Crystal  Symmetry  Case  lab value  Functional  Remark  Result
ordered Sb<sub>2</sub>Se<sub>0.5</sub>S<sub>2.5</sub>  P2<sub>1</sub>/m  -  -  GGA-PBEsol  -  mass density 5.008 g/cm³; mean nearest-neighbour distance 2.546 Å; length of lattice vector a 10.94 Å; length of lattice vector b 3.853 Å; c 11.43 Å; conventional unit cell angle β 90.54 deg
SnOS  P2<sub>1</sub>3  +1% [110] uniaxial strain  unstrained SnOS (phase not stated): density = 5.31 g/cm³ (experimental, not X-ray)  GGA-PBE  -  mass density 5.647 g/cm³; mean nearest-neighbour distance 2.309 Å; smallest first-neighbour distance of sulfur 2.641 Å; maximum first-shell bond length around sulfur 3.315 Å; ⟨ε<sub>⊥</sub>⟩ -0.414 %
Sn<sub>3</sub>SiS<sub>2</sub>Se<sub>6</sub>  P-3m1  -  -  PBE+D3(BJ)  -  mass density 5.400 g/cm³; mean nearest-neighbour distance 2.631 Å; length of lattice vector a 3.703 Å; c 23.87 Å; average of the 6 shortest interatomic distances from the Si site 2.545 Å
ordered Li<sub>0.5</sub>Na<sub>0.5</sub>Br  P4/mmm  -  -  GGA-PBE  -  mass density 3.292 g/cm³; mean nearest-neighbour distance 3.136 Å; length of lattice vector a 3.627 Å; c 21.82 Å; avg. 1NN shell distance (Na site) 3.362 Å
Fe<sub>3</sub>PtCo<sub>4</sub>  P4/mmm  -  -  GGA-PBEsol  -  mass density 10.85 g/cm³; mean nearest-neighbour distance 2.413 Å; length of lattice vector a 5.717 Å; c 2.803 Å; average of the 12 shortest interatomic distances from the Co site 2.557 Å
Sr<sub>2</sub>TiSnO<sub>6</sub>  Pmm2  -  -  GGA-PBEsol  -  mass density 5.750 g/cm³; mean nearest-neighbour distance 2.090 Å; length of lattice vector a 3.982 Å; length of lattice vector b 7.919 Å; c 4.010 Å; average of the 12 shortest interatomic distances from the Sr site 2.819 Å
Na2NiCoAs2  P-4m2  -  -  GGA-PBE  -  mass density 4.786 g/cm³; mean nearest-neighbour distance 2.589 Å; length of lattice vector a 3.965 Å; c 6.919 Å; average of the 4 shortest interatomic distances from the Ni site 2.383 Å
MgCuO2  P-6m2  -  -  r²SCAN  -  mass density 4.604 g/cm³; mean nearest-neighbour distance 2.013 Å; length of lattice vector a 3.486 Å; c 4.107 Å; average of the 4 shortest interatomic distances from the Cu site 2.023 Å
TiAl<sub>2</sub>  I4/mmm  -  TiAl2 (I41/amd): density = 3.512 g/cm³ (X-ray density)  GGA-PBE  -  mass density 3.461 g/cm³; mean nearest-neighbour distance 2.806 Å; length of lattice vector a 2.894 Å; c 11.67 Å; average of the 12 shortest interatomic distances from the Al site 2.852 Å
GeSn<sub>2</sub>S<sub>3</sub>Se<sub>3</sub>  P3m1  -  -  PBE+D3(BJ)  -  mass density 5.174 g/cm³; mean nearest-neighbour distance 2.592 Å; length of lattice vector a 3.677 Å; c 17.63 Å; average of the 6 shortest interatomic distances from the Ge site 2.548 Å
Na<sub>6</sub>PbWO<sub>8</sub>  P2  -  -  GGA-PBEsol  -  mass density 5.405 g/cm³; mean nearest-neighbour distance 2.112 Å; length of lattice vector a 5.560 Å; length of lattice vector b 6.652 Å; c 5.796 Å; conventional unit cell angle β 109.7 deg
rock-salt ZrC  Fm-3m  -  density = 6730 kg/m³, a = 4.698 Å (B1 (NaCl), MC_x)  GGA-PBEsol  -  mass density 6.726 g/cm³; length of lattice vector a 4.672 Å; average of the 6 shortest interatomic distances from the Zr site 2.336 Å
LaRu2As2  I4/mmm  -  a = 4.183, c = 10.59 Å (polycrystal)  GGA-PBE  -  mass density 8.487 g/cm³; mean nearest-neighbour distance 2.617 Å; length of lattice vector a 4.205 Å; c 10.87 Å; average of the 4 shortest interatomic distances from the As site 2.442 Å
LiNbO<sub>3</sub>  Pnma  -  LiNbO3 (trigonal, R3c): density = 4.644 g/cm³ (293 K)  GGA-PBEsol  -  mass density 4.693 g/cm³; mean nearest-neighbour distance 1.982 Å; length of lattice vector a 5.394 Å; length of lattice vector b 7.512 Å; c 5.164 Å; minimum Nb–neighbor distance d<sub>min</sub> 1.975 Å
ideal beta-cristobalite GeO<sub>2</sub>  Fd-3m  -  GeO2 (amorphous, glass): density = 3.65 g/cm³  GGA-PBE  -  mass density 2.716 g/cm³
ordered Sc<sub>0.5</sub>In<sub>0.5</sub>N  P4/mmm  -  -  GGA-PBE  -  mass density 6.349 g/cm³; mean nearest-neighbour distance 2.297 Å
Cs2PtCl6  Fm-3m  +0.75% uniaxial strain along [001]  unstrained Cs2PtCl6 (Fm-3m): density = 4.197 g/cm³  GGA-PBE  -  mass density 3.750 g/cm³; mean nearest-neighbour distance 2.664 Å; smallest first-neighbour distance of platinum 2.353 Å; maximum first-shell bond length around platinum 2.353 Å; ⟨ε<sub>⊥</sub>⟩ -0.205 %
Lu2O2Se  P-3m1  -  a = 3.741 Å (single crystal, 100 K, single-crystal X-ray diffraction)  GGA-PBEsol  -  mass density 9.800 g/cm³; mean nearest-neighbour distance 2.336 Å; length of lattice vector a 3.694 Å; c 6.607 Å; average of the 4 shortest interatomic distances from the Lu site 2.201 Å
Cr<sub>3</sub>Si  Fm-3m  biaxial ε<sub>∥</sub> = +3%, (110) plane  unstrained Cr3Si (A15, Pm-3n): density = 6.5 g/cm³  GGA-PBEsol  doubtful  mass density 6.528 g/cm³; mean nearest-neighbour distance 2.433 Å; smallest first-neighbour distance of chromium 2.429 Å; maximum first-shell bond length around chromium 2.528 Å; (110) out-of-plane strain -2.169 %
Li2O  Fm-3m  +1.2% biaxial strain in the (110) plane  unstrained Li2O (CaF2 type, Fm-3m): density = 2.013 g/cm³  GGA-PBEsol  -  mass density 2.020 g/cm³; mean nearest-neighbour distance 1.987 Å; smallest first-neighbour distance of oxygen 1.987 Å; maximum first-shell bond length around oxygen 2.009 Å; (110) out-of-plane strain -0.528 %
NiCuSbAs  P3m1  -  -  GGA-PBEsol  -  mass density 8.087 g/cm³; mean nearest-neighbour distance 2.458 Å; length of lattice vector a 3.888 Å; c 5.003 Å; average of the 8 shortest interatomic distances from the Ni site 2.508 Å
cubic perovskite BaZrO<sub>3</sub>  -  biaxial ε<sub>∥</sub> = +1%, (110) plane  unstrained BaZrO3 (perovskite type, Pm-3m): density = 6.232 g/cm³ (X-ray cell volume)  GGA-PBEsol  -  mass density 6.159 g/cm³; mean nearest-neighbour distance 2.271 Å; smallest first-neighbour distance of zirconium 2.099 Å; maximum first-shell bond length around zirconium 2.116 Å; (110) out-of-plane strain -0.677 %
ScNi<sub>5</sub>  P6/mmm  -  a = 4.69, c = 3.887 Å (diffraction)  GGA-PBEsol  -  mass density 7.596 g/cm³; mean nearest-neighbour distance 2.410 Å; length of lattice vector a 4.676 Å; c 3.907 Å; average of the 18 shortest interatomic distances from the Sc site 2.931 Å
NbAlP2  P3m1  at 12 GPa  -  GGA-PBEsol  -  mass density 4.626 g/cm³; mean nearest-neighbour distance 2.320 Å; average of the 4 shortest interatomic distances from the P site 2.362 Å
IrPd3  P-6m2  -  -  LDA  -  mass density 15.11 g/cm³; mean nearest-neighbour distance 2.694 Å; length of lattice vector a 2.702 Å; c 17.77 Å; average of the 12 shortest interatomic distances from the Pd site 2.712 Å
ScAlO<sub>3</sub>  Cm  -  ScAlO3 (perovskite, Pnma): density = 4.28 g/cm³  r²SCAN  -  mass density 3.692 g/cm³; mean nearest-neighbour distance 1.887 Å; length of lattice vector a 11.75 Å; length of lattice vector b 3.032 Å; c 6.336 Å; conventional unit cell angle β 107.0 deg
Cd<sub>4</sub>S<sub>2</sub>SeTe  P4mm  -  -  rev-vdW-DF2  -  mass density 6.406 g/cm³; mean nearest-neighbour distance 2.700 Å; length of lattice vector a 4.010 Å; c 11.61 Å; average of the 3 shortest interatomic distances from the Cd site 2.783 Å
NbSiC<sub>2</sub>  P6<sub>3</sub>mc  -  -  GGA-PBEsol  -  mass density 4.957 g/cm³; mean nearest-neighbour distance 1.954 Å; length of lattice vector a 3.185 Å; c 11.06 Å; average of the 4 shortest interatomic distances from the Nb site 2.072 Å
TiCrAlC  P-6m2  ordering with P3m1 symmetry, 0% of pairs unlike  -  GGA-PBEsol  -  mass density 4.749 g/cm³; mean nearest-neighbour distance 2.187 Å; length of lattice vector a 2.934 Å; c 26.06 Å
Cu2MgSiO4  P-3m1  -  -  GGA-PBE  -  mass density 4.578 g/cm³; mean nearest-neighbour distance 1.862 Å; length of lattice vector a 2.957 Å; c 11.66 Å; average of the 6 shortest interatomic distances from the Mg site 2.039 Å
tetragonal TaZrGe2  P4/mmm  -  -  r²SCAN  -  mass density 9.110 g/cm³; mean nearest-neighbour distance 2.661 Å; length of lattice vector a 3.781 Å; c 5.322 Å; average of the 6 shortest interatomic distances from the Ge site 2.669 Å
NbWCo<sub>4</sub>  F-43m  -0.75% [110] uniaxial strain  -  GGA-PBEsol  -  mass density 11.95 g/cm³; mean nearest-neighbour distance 2.447 Å; smallest first-neighbour distance of cobalt 2.304 Å; maximum first-shell bond length around cobalt 2.337 Å; ⟨ε<sub>⊥</sub>⟩ 0.228 %